We ran GGA-PBEsol on Ti2AlC MAX phase (biaxial ε_∥ = +0.75%, (0001) plane) and found that its room-temperature resistivity is 11.5 uOhm cm. Experimentally, unstrained Ti2AlC (211 MAX phase, P63/mmc) has a resistivity of 36 μΩ cm (300 K).

When MgHgS2 in P-4m2, tetragonal is calculated with PBE+D3(BJ), the ΔH_f is -0.83 eV atom⁻¹.

We ran TPSS on magnesium aluminum oxide spinel in Fd-3m, cubic (biaxial ε_∥ = -3%, (001) plane) (remark: doubtful) and found that its directionally averaged hole effective mass (harmonic mean) is 1.988 m₀.

We ran GGA-PBEsol on wurtzite ZnS in P63mc and found that its G_VRH is 33.88 GPa, its modulus of elasticity (Hill average) is 88.96 GPa, its elastic stiffness constant C11 is 127.0 GPa, its elastic stiffness constant C12 is 60.72 GPa and its elastic stiffness constant C13 is 46.91 GPa. When it is measured, the shear modulus is 33.3 GPa (single crystal), the Young's modulus is 87.3 GPa (single crystal), the C11 is 122 GPa (single crystal, ultrasonic), the C12 is 66.3 GPa and the C13 is 46 GPa (single crystal, ultrasonic).